| crystal | space group | theory | energy of formation [eV/atom] | observed |
|---|---|---|---|---|
| Li5Cu2Fe5O12 | Imm2 | r²SCAN+U+rVV10 | -1.73 | - |
| orthorhombic AsMnNaO4 | Pnma, No. 62 | r²SCAN+U | -1.91 | - |
| trigonal SSeZr | P3m1, No. 156 | r²SCAN+D4 | -1.69 | - |
| Sm2Si2O7 | P21/c | r²SCAN | -3.47 | - |
| tetragonal BBaCuLaO5 | P4bm, No. 100 | r²SCAN | -2.73 | - |
| TaAlB | Cmcm | r²SCAN | -0.55 | - |
| tetragonal SiTeY2 | I41/amd, No. 141 | r²SCAN+rVV10 | -1.26 | - |
| orthorhombic B2DyRu | Pnma, No. 62 | r²SCAN | -0.68 | - |
| monoclinic MnO4Sb | P21/c, No. 14 | r²SCAN | -1.77 | - |
| triclinic Ba6F34Mg11 | P-1, No. 2 | r²SCAN | -3.97 | - |
| monoclinic Nb2O8SnZn | C2/c, No. 15 | r²SCAN | -2.45 | - |
| ZnGaPS | R3m | r²SCANh | -0.77 | - |
| hexagonal Al2CoZr6 | P-62m, No. 189 | r²SCAN | -0.33 | - |
| η-MgZn2 | P63/mmc | r²SCAN | -0.17 | formation enthalpy -41.4 kJ/mol (298 K, acid solution calorimetry) |
| YMoN2 | C2/m | r²SCAN | -1.14 | - |
| trigonal Ce3SbTe2 | P-3m1, No. 164 | r²SCAN+rVV10 | -1.59 | - |